Calculated properties

formula, space group, case, functional, remark, result, measured
rhombohedral Rh2Cu3, #166, +1% biaxial strain in the (0001) plane, HSE06, -, calculated band gap 0.00 eV, -
In4LiI5, R-3m, on the lattice of Ag4LiI5, GGA-PBEsol, -, lowest optical phonon at the zone centre (negative if imaginary) 48.12 cm⁻¹, -
In2AsSb, Pmn21, -, r²SCAN, without LO-TO splitting, highest zone-center phonon frequency 212 cm-1, -
tetragonal ScSbSe, #129, -, r²SCAN, -, volume 24.4 Å³/atom, -
HgCd4Se5, I-4, -, PET-OMAD-S (machine-learned potential), -, formation energy -0.49 eV/atom, -
cubic ZrCu2Ga, #225, -, RPA@r²SCAN, -, formation energy -0.34 eV/atom, -
trigonal Hf2ZrSnSe8, #156, -, r²SCAN+D3(BJ), -, calculated smallest direct gap 1.337 eV, -
BaSnSeTe, Pmm2, -, LDA, doubtful: it includes the strain energy of another functional's geometry, formation energy -1.09 eV/atom, -
cubic Cs2LiAlCl6, #225, at 1 GPa, AM05, -, mean electronic relative permittivity 3.089; long-wavelength refractive index (mean over directions) 1.758; birefringence (extraordinary less ordinary index) 0.000, -
trigonal NaInSiF6, #149, -, GGA-PBEsol, -, calculated band gap 4.35 eV, -
Ba2CuNiO4, C2/m, "-3% biaxial strain in the (001) plane, other dimensions held", HSE06, -, "largest spin moment on one atom 0.646 μB; energy relative to the unstrained cell 21.17 meV/atom; mean in-plane stress, positive in tension -7.628 GPa", -
orthorhombic Ti4Ta3VMn2, #38, -, HSE12s, doubtful: it relaxed to a cell whose proportions differ from the given one's by over 8%, calculated band gap 0.00 eV, -
ZrTa2Nb3, P4/mmm, -, rev-vdW-DF2, -, density of states within about 0.2 eV of the Fermi level 1.548 states/eV per atom, -
tetragonal Li2BeZnSb2, #115, -, SOGGA, -, formation energy -0.20 eV/atom, -
rhombohedral Mg2CdZn2Te5, #160, -, LDA, -, calculated band gap 0.99 eV, -
triclinic TiAgF6, #2, +1.5% biaxial strain in the (001) plane, HSE06, -, volume 16.1 Å³/atom, unstrained TiAgF6 (P-1): volume = 14.10 Å³/atom (diffraction)